First-principles data

Within BEEF-vdW, ordered GaTe$_{0.5}$S$_{0.5}$ (P$\bar{3}$m1) (+0.8% uniaxial strain along [1-100]) is found to have a volume per atom of 29 Å^3/atom. Zr$_4$CuIn$_3$ (P4/mmm) was studied in r2SCAN, where its volume per atom equals 21 Å^3/atom. Re2Sn2S7Se (P3m1) was studied in rVV10, where its volume per atom equals 21 Å^3/atom. Experimentally, PbBPO5 (P3121) at ambient pressure has a volume of 11.55 Å³/atom (diffraction). stillwellite-type PbBPO$_5$ (at 6 GPa) was studied in PET-MAD-S 1.6 (machine-learned potential), where its volume per atom equals 11 Å^3/atom. Sc$_2$Bi$_4$O$_9$ (C2/m) was studied in r2SCAN, where its volume per atom equals 16 Å^3/atom. In the lab, unstrained WC (P-6m2) shows a volume of 10.38 Å³/atom (300 K, diffraction). alpha-WC (+3% uniaxial strain along [11-20]) was studied in LDA, where its volume per atom equals 10 Å^3/atom. PbGeAs2O8 (C2/m) was studied in r2SCAN, where its volume per atom equals 13 Å^3/atom. Mn4Pt5 (I4/mmm) was studied in PET-OMat-S (machine-learned potential), where its volume per atom equals 15 Å^3/atom. ZnHgSeTe (Pmm2) was studied in PBEsol, where its volume per atom equals 28 Å^3/atom. Within PBEsol, CrWMn$_2$Rh$_{12}$ (I4/mmm) is found to have a volume per atom of 13 Å^3/atom. Cr$_7$Ge (Pm$\bar{3}$) (-1% biaxial strain in the (111) plane) was studied in HISS, where its volume per atom equals 11 Å^3/atom. Within LAK, BaAl$_2$Hf$_2$O$_8$ (P$\bar{3}$) is found to have a volume per atom of 18 Å^3/atom.